Computed values

* tetragonal RbKH2I4 (I422, #97), [100] axis strained uniaxially by +3%: GGA-PBEsol average volume per atom 35.3 Å^3/atom
* monoclinic Ag3Al5 (Cm, #8), under biaxial strain of +1% in the (001) plane: EAM (force field) average volume per atom 16.8 Å^3/atom
* cinnabar (HgS) (P3221), at 1 GPa: HSE06+D3 average volume per atom 24.0 Å^3/atom; vs measured: HgS (P3221) at ambient pressure: volume 23.55 Å³/atom (diffraction)
* monoclinic Zn3Sn2Se2Te3 (C2/m, #12): GGA-PBEsol average volume per atom 24.2 Å^3/atom